First-principles data

Cs₂OsO₂F₄ (No. 12), uniaxial strain ∥ [001]: +2.4% by r2SCAN → V/N 19.1 Å³/atom
ordered Mg₀.₆Zn₀.₄S₀.₆Se₀.₄ (No. 160) by HSE06 (remark: doubtful: it includes the strain energy of another functional's geometry) → heat of formation -1.28 eV/atom
SrMgAgAl2 (Imm2), on the lattice of SrMgInAl2 by HSE06 → calculated E_gap 0.00 eV
LuInSe₂ (No. 160) by PET-OMAD-S (machine-learned potential) → heat of formation -1.12 eV/atom
Li₂ZnBr₄ (No. 82) by PBEsol → V/N 26.4 Å³/atom; vs measured: Li2ZnBr4 (Pnma): volume 24.79 Å³/atom (diffraction)
KGaC₂O₆ (No. 148), using the KAlC₂O₆ cell parameters by r2SCAN (remark: without LO-TO splitting) → highest phonon wavenumber at q = 0 (without LO–TO splitting) 1440 1/cm
MoNi₂ (No. 191) by LDA → lowest Γ-point phonon frequency excluding acoustic modes (imaginary reported as negative) 107.1 1/cm
KSrBi (No. 216) by vdW-DF2 → shear modulus (VRH average) 10.12 GPa, VRH-averaged elastic modulus E 25.59 GPa, elastic stiffness coefficient c11 33.92 GPa, elastic stiffness coefficient c12 10.13 GPa, elastic stiffness coefficient c44 9.09 GPa
ordered Sc₀.₅Al₀.₅N (No. 123), (001) biaxial strain, ε = +0.8% by r2SCAN (remark: without LO-TO splitting) → highest phonon wavenumber at q = 0 (without LO–TO splitting) 660 1/cm
ordered Ta₀.₅Nb₀.₅Co₃Al₂ (No. 139) by r2SCAN+rVV10 → V/N 12.0 Å³/atom
K2Li2SSe (P4mm) by PET-OMat-S (machine-learned potential) → elastic stiffness coefficient c44 14.78 GPa, Poisson's ratio from the Hill-averaged bulk and shear moduli 0.233, speed of sound (longitudinal, polycrystalline) 4.414 km/s, transverse acoustic velocity vT in polycrystalline form 2.606 km/s, θD from elastic constants 300.3 K
Ag2CdGeSeTe3 (Cm) by optB88-vdW → heat of formation -0.15 eV/atom
CsRbAu2Cl2F4 (Cm) by rev-vdW-DF2 → V/N 25.5 Å³/atom
BaCaPbBi (Pmmm) by rev-vdW-DF2 → heat of formation -0.64 eV/atom
YHfPt4Al2 (P-6m2) by PBEsol → elastic stiffness coefficient c33 239.1 GPa, elastic stiffness coefficient c44 58.52 GPa, Poisson's ratio from the Hill-averaged bulk and shear moduli 0.341, speed of sound (longitudinal, polycrystalline) 4.304 km/s, transverse acoustic velocity vT in polycrystalline form 2.114 km/s, θD from elastic constants 272.2 K
MgCdO2 (R3m) by PBEsol → elastic stiffness coefficient c33 208.2 GPa, elastic stiffness coefficient c44 22.68 GPa, Poisson's ratio from the Hill-averaged bulk and shear moduli 0.380, speed of sound (longitudinal, polycrystalline) 5.401 km/s, transverse acoustic velocity vT in polycrystalline form 2.379 km/s, θD from elastic constants 331.9 K
Ca₃Zn₅S₇Se (No. 156) by DD-r2SCANH → calculated E_gap 3.19 eV
Hf2GeTiO8 (Cmmm) by N12 → calculated E_gap 1.71 eV
In2MnSnS4 (I-42m) by r2SCAN → directionally averaged hole effective mass (harmonic mean) 0.613 m_e, maximum zone-centre vibrational frequency of the computational cell 357.2 1/cm, maximum site-projected spin moment 4.365 Bohr magnetons
Ca₂La₄Mn₂ON (No. 139) by PET-OMat-S (machine-learned potential) → shear modulus (VRH average) 28.97 GPa, VRH-averaged elastic modulus E 73.42 GPa, elastic stiffness coefficient c11 96.78 GPa, elastic stiffness coefficient c12 39.09 GPa, elastic stiffness coefficient c13 33.33 GPa, elastic stiffness coefficient c33 73.55 GPa
Fe₄Al₃ (No. 139), uniaxial strain ∥ [001]: +1.5% by HSE06 → magnetization M 1.55 μ_B/atom
ZnTe, sheared by +1.5% between the [110] and [001] axes by r2SCAN → average distance from each atom to its closest neighbor 2.640 angstrom, shortest Te–neighbor distance in the first coordination shell 2.640 angstrom, longest Te–neighbour distance in the first coordination sphere 2.653 angstrom
Mg₂ZrN₂ (No. 164), under uniaxial strain of -3% in the [0001] direction, other dimensions fixed by rSCAN → density of states within about 0.2 eV of the Fermi energy 0.229 states/eV per atom, ΔE vs. the undeformed cell 9.222 meV per atom, applied uniaxial stress (σ > 0 for tension) -7.366 GPa
InAl₂NP₂ (No. 44), pressure: 2 GPa by r2SCAN → longest In–neighbour distance in the first coordination sphere 2.518 angstrom, relative volume variation -1.832 %
Ca₃VO₄ (No. 13) by WC → maximum site-projected spin moment 2.387 Bohr magnetons
InSiCN (P3m1) by r2SCAN (remark: without LO-TO splitting) → highest phonon wavenumber at q = 0 (without LO–TO splitting) 820 1/cm
Ir3Ni3Ge2Si (P-62m) by HSE06 → density of states within about 0.2 eV of the Fermi energy 0.376 states/eV per atom
Eu3MgSe2Te2 (R3m) by MS-B86bl → density of states within about 0.2 eV of the Fermi energy 1.376 states/eV per atom, spin polarization around the Fermi energy 99.80 %, maximum site-projected spin moment 6.635 Bohr magnetons
Sr₂CaSbBr₂Cl (No. 123) by r2SCAN → static εr 13.8
La₂Ni₃Ga (No. 187) by PBEsol → density of states within about 0.2 eV of the Fermi energy 0.891 states/eV per atom, ħω_p (directional average) 3.262 eV, Drude ħω_p (ab-plane component) 3.522 eV, Drude plasma energy ħω_p along the c axis 2.664 eV, (ρλ)_avg over directions 16.19 10⁻¹⁶ Ω m², ρλ perpendicular to the c-axis 13.21 10⁻¹⁶ Ω m²
ordered In₀.₂₅Al₀.₇₅As₀.₂₅Sb₀.₇₅ (No. 8), pressure: 2 GPa by HSE06 → lowest Γ-point phonon frequency excluding acoustic modes (imaginary reported as negative) 40.29 1/cm
Nb₃VC₂Si₂ (No. 6) by HSEsol+SOC → calculated E_gap 0.00 eV